First-principles data

1. SbTiNbO6 [P-1], +1% biaxial strain in the (001) plane: DFT-r2SCAN atomic volume 12.5 Å3/atom
2. AlGa3N4 [P-43m, cubic], +1% uniaxial strain parallel to [111]: GFN1-xTB (tight binding) ΔE vs. the undeformed cell 0.659 meV per atom, axial stress under uniaxial loading (tensile positive) 1.659 GPa
3. ReTe2 [R3m, rhombohedral]: r2SCAN+rVV10 density of states at the Fermi energy 0.695 states/eV per atom, mean carrier speed at the Fermi energy 2.927 10⁵ m/s
4. Cd2MgSe4Zn [I-4, tetragonal], biaxially strained by +1.2% in the (001) plane: DFT-PBE m_e* 0.10 m_e
5. MoNb2Si8V [P4/mmm, tetragonal]: DFT-r2SCAN calculated electronic band gap 0.00 eV
6. S2Sn [Fd-3m, cubic], biaxially strained by +1% in the (001) plane: DFT-PBEsol ΔE vs. the undeformed cell 0.954 meV per atom, average in-plane stress (tensile positive) 0.630 GPa
7. AuLi [R-3m, rhombohedral]: DFT-PBE density of states within about 0.2 eV of the Fermi energy 0.301 states/eV per atom, mean carrier speed at the Fermi energy 9.822 10⁵ m/s, total energy with respect to the CsCl structure type 136.7 meV per atom
8. 4H-SiC [P63mc], -1% uniaxial strain along [11-20]: Tersoff (force field) atomic volume 10.3 Å3/atom [lab value: unstrained SiC (R3m): volume 10.34 Å³/atom (diffraction)]
9. h-BN, +3% uniaxial strain parallel to [0001]: optB88-vdW ΔE vs. the undeformed cell 1.163 meV per atom, axial stress under uniaxial loading (tensile positive) 1.228 GPa
10. YCrCo8Si4 [I4/mcm]: DFT-PBE heat of formation -0.45 eV atom⁻¹
11. S2Ti [P-3m1, trigonal]: r2SCAN+rVV10 (remark: without LO-TO splitting) maximum zone-center phonon frequency (no LO-TO splitting) 377 cm^-1
12. 4H-CGe, biaxially strained by +1% in the (0001) plane: MACE-MPA-0 (machine-learned potential) (remark: without LO-TO splitting) maximum zone-center phonon frequency (no LO-TO splitting) 681 cm^-1
13. MnPbS3 [P63mc, hexagonal]: DFT (LDA) (remark: doubtful: it includes the strain energy of another functional's geometry) heat of formation -0.53 eV atom⁻¹
14. rutile GeO2, at p = 4.5 GPa: PET-MAD-S 1.6 (machine-learned potential) wavenumber of the lowest-lying optical phonon at the Brillouin zone centre (negative if imaginary) 162.9 cm^-1
15. GeSeSnTe, 2D sheet, -1.6% uniaxial strain along the shortest lattice vector: rSCAN (remark: doubtful) ionisation energy 4.07 eV
16. C3N4Nb2Ti5 [R3m, rhombohedral], at p = 4 GPa: SevenNet-0 (machine-learned potential) atomic volume 10.1 Å3/atom
17. NiMo2 [Fm-3m]: PET-OMat-S (machine-learned potential) atomic volume 15.8 Å3/atom
18. O8Ti3Zr [Pm, monoclinic], +1% uniaxial strain parallel to [100]: PET-OMat-S (machine-learned potential) ΔE vs. the undeformed cell 0.227 meV per atom, axial stress under uniaxial loading (tensile positive) 0.434 GPa
19. HfSnTe8W2 [C2/m, monoclinic]: DFT-PBEsol average distance from the Te site to its 3 nearest neighbors 2.818 angstrom
20. ScInN2 [P-3m1]: DFT-PBEsol atomic volume 11.9 Å3/atom
21. As2Ga6P3Sb [Cm, monoclinic], biaxially strained by -1% in the (010) plane: DFT-PBEsol ΔE vs. the undeformed cell 2.400 meV per atom, average in-plane stress (tensile positive) -1.618 GPa
22. Al2As3P3Sb4 [P3m1, trigonal], at p = 1 GPa: PBE+D3(BJ) ΔV/V -4.570 %
23. AuCu5Sn6 [C2/m, monoclinic], +0.5% uniaxial strain parallel to [100]: SevenNet-l3i5 (machine-learned potential) atomic volume 20.1 Å3/atom
24. Fe2AlB2 [Cmmm]: DFT-PBE density of states within about 0.2 eV of the Fermi energy 0.389 states/eV per atom, spin polarization near E_F -5.86 %, maximum atom-resolved spin moment 1.357 μB [lab value: ordered moment 1.22 μB (for Fe, 5 K, SQUID saturation magnetization per Fe atom)]
25. zinc-blende GaN [F-43m], +2.25% uniaxial strain along [001]: DFT-PBE theoretical density 5.863 g/cm³, average nearest-neighbor distance 1.975 angstrom, smallest first-neighbour distance of gallium 1.975 angstrom, d_max from Ga to its first coordination shell 1.975 angstrom, average strain perpendicular to the loading direction -0.737 % [lab value: unstrained GaN (zincblende, F-43m): density 6.095 g/cm³]
26. As4GaIn3 [P-43m, cubic], +1.6% uniaxial strain parallel to [111]: DFT-PBE unit-cell parameter a 6.099 angstrom, theoretical density 5.228 g/cm³, average nearest-neighbor distance 2.587 angstrom, smallest first-neighbour distance of indium 2.673 angstrom, d_max from In to its first coordination shell 2.690 angstrom, average strain perpendicular to the loading direction -0.319 %
27. HfO2 [Pca21], +1% biaxial strain in the (001) plane: DFT-PBE m_e* 1.94 m_e
28. AlInO6Sc2 [R3, rhombohedral]: SevenNet-l3i5 (machine-learned potential) (remark: without LO-TO splitting) maximum zone-center phonon frequency (no LO-TO splitting) 644 cm^-1
29. β-NaS [P63/mmc, hexagonal]: DFT-PBE harmonic mean of the directional hole effective masses 0.992 m_e
30. GaTa [P63/mmc, hexagonal]: DFT-PBE atomic volume 22.6 Å3/atom
31. AlBNP [P-6m2, hexagonal], +4.5% shear deformation between [1-100] and [11-20]: HSE06@PBE calculated electronic band gap 1.40 eV
32. MgCdZnO3 [P3m1]: DFT-PBEsol (remark: without LO-TO splitting) maximum zone-center phonon frequency (no LO-TO splitting) 589 cm^-1